Simulation summary

[PET-OMat-S (machine-learned potential)] K4CdAs2 (space group R-3m), Ca substituting for K (10-fold site), 1 in 16: substitution energy = -0.53 eV
[DFT (PBE)] In2GaAlO6 (space group P-6m2), Pb substituting for In, 1 in 6: substitution energy = 2.44 eV
[SevenNet-l3i5 (machine-learned potential)] AuCrS2 (space group R-3m, No. 166), neutral Cr_Au center, 32-atom supercell, elemental reference states: formation energy = 0.57 eV
[MS2] aluminum (remark: doubtful): density of states within about 0.4 eV of the Fermi level = 0.371 states/eV per atom
[DFT (LDA)] CaZn2Si2 (space group Imm2, No. 44) (remark: doubtful: it includes the strain energy of another functional's geometry): formation energy = -0.26 eV/atom
[DFT (PBE)] In2GaSb2As (space group Cm), (010) surface, 4.5 Å film: mean distance to the nearest neighbour = 2.592 Å, distance between the film's outermost nuclei = 3.040 Å, shortest distance between two atoms = 2.466 Å
[PET-OMat-S (machine-learned potential)] ThCr2Si2-type YIr2Si2: volume = 16.6 Å³/atom; vs measured: YIr2Si2 (P4/nmm): volume = 16.12 Å³/atom (293 K, diffraction)
[PW91] Nb4MnC2S4 (space group P2/m, No. 10): density of states within about 0.4 eV of the Fermi level = 0.447 states/eV per atom, spin polarisation near the Fermi level = -13.64 %, largest spin moment on one atom = 1.542 μB